Simulation summary

[r2SCAN] Ba₂BiNbO₆ (Fm-3m): computed bandgap = 2.5 eV [experimental value: Ba2BiNbO6 (double perovskite, R-3): band gap = 2.8 eV (film, 300 K, UV-vis-NIR absorption)]
[r2SCAN] PdNbO₄ (C2/c): volume per atom = 13 A^3/atom
[r2SCAN+U] La5Cu5O13 (P4/m): magnetic moment per atom = 0.0 μB/atom
[r2SCAN] Cs4CI3 (R-3m), (01-12) surface: surface formation energy = 0.1 J/m^2
[r2SCAN] FeBeSi₂ (I-4m2): volume per atom = 11 A^3/atom
[PBEsol] CaMn₄C₃ (P4/mmm): bulk elastic modulus = 150 GPa
[HSE06] α-TeO₂ (P4₁2₁2): computed bandgap = 4.2 eV [experimental value: optical gap = 3.75 eV (α)]
[r2SCAN] CrHf3N5 (Cm): maximum atomic magnetic moment μ_max = 2.36 μ_B, magnetic polarization J = 0.00 T, magnetic energy difference ΔE = E_other − E_FM (lowest-energy other order) = -81 meV per magnetic atom
[r2SCAN+rVV10] CdSe (I432): volume per atom = 44 A^3/atom [experimental value: CdSe (P63mc): volume = 28.05 Å³/atom (diffraction)]
[r2SCAN+U] V₂₅O₃₂ (P1): magnetic moment per atom = 0.0 μB/atom
[r2SCAN+U] NiPd2O5 (Cc): calculated density = 6.88 g/cm^3, energy above the convex hull of competing phases = 59 meV atom⁻¹, Fermi-level density of states = 0.09 per eV per atom
[r2SCAN] L12 CoNi₃: volume per atom = 11 A^3/atom